DFT results

We ran PBE+D3(BJ) on KLaC2O6 (100) (space group No. 31) (d_slab = 5.1 Å) (remark: doubtful: it includes the strain energy of another functional's geometry) and found that its surface formation energy is 0.8 J/m². We ran GGA-PBE on a 2D slab of Sn4PbGe3Se8 and found that its formation energy is -0.3 eV/atom. We ran HSE06@PBE on wurtzite SiGe (space group No. 186) and found that its calculated smallest valence-to-conduction band gap at the same k-point is 0.937 eV. We ran rev-vdW-DF2 on a neutral Sc vacancy in Sc2Ge2Te5 (space group P-3m1) (36-atom cell) (remark: doubtful: the moment doesn't fit the electron count, so bands are partly filled on this k-mesh) and found that its total magnetization of the cell is 0.778 μB and its maximum local spin moment is 0.087 μB. When Fe2PtPd (110) (space group No. 47) (d_slab = 6.5 Å) is calculated with DFT-LDA, the workfunction is 5.3 eV. We ran PBE+D3(BJ) on 3R-WS2 (space group R3m) and found that its effective mass of electrons is 0.53 mₑ. When the Sn(Si)^× defect in Mg2SnSiN4 (space group No. 82) (40-atom cell, μ_i = μ_i(pure element)) is calculated with GGA-PBEsol (remark: doubtful: it includes the strain energy of another functional's geometry), the formation energy is 3.4 eV. When the (11-20) surface of RbSrCO3F (space group P-6m2) (10.5 Å film) is calculated with HSE, the calculated electronic band gap is 5.1 eV. We ran r2SCAN+D3(BJ) on the Sb(Mo) defect in WMoS2Te2 (space group No. 8) (substituted fraction x = 1/6) and found that its lattice constant a is 13.96 Å, its b is 3.373 Å, its unit-cell parameter c is 5.916 Å, its avg. dopant–NN distance (6 neighbors) is 2.784 Å and its relative change in volume per atom is 2.562 %. When HfZrO4 (space group No. 7) is calculated with GGA-PBEsol, the formation energy is -3.5 eV/atom. We ran AM05 on demicheleite-(I) (BiSI) and found that its volume is 33 Å^3/atom. Experimentally, it has a volume of 29.62 Å³/atom (diffraction). We ran DFT-LDA on IrSi2 (111) (space group No. 225) (d_slab = 9.8 Å) and found that its electronic density of states near the Fermi level (within about 0.2 eV) is 0.607 states/eV per atom.